Simulation summary

SbI<sub>3</sub> (P6<sub>3</sub>, #173) / r2SCAN+D3(BJ) / lowest optical phonon at the zone centre (negative if imaginary): 36.02 cm⁻¹
WMoRuCo (Pmmm) / DFT (PBEsol) / density: 13.46 g/cm³ / mean distance to the nearest neighbour: 2.663 Å / lattice constant a: 3.730 Å / lattice constant b: 3.801 Å / lattice constant c: 3.825 Å / mean distance from the W site to its 12 nearest neighbours: 2.677 Å
zinc-blende InP (F-43m) / DFT (PBEsol) / volume: 25.3 Å³/atom [measured: volume = 25.27 Å³/atom (diffraction)]
V<sub>4</sub>C<sub>3</sub>N (Pm-3m, #221) / DFT (PBE) (remark: doubtful: it includes the strain energy of another functional's geometry) / formation energy: -0.57 eV/atom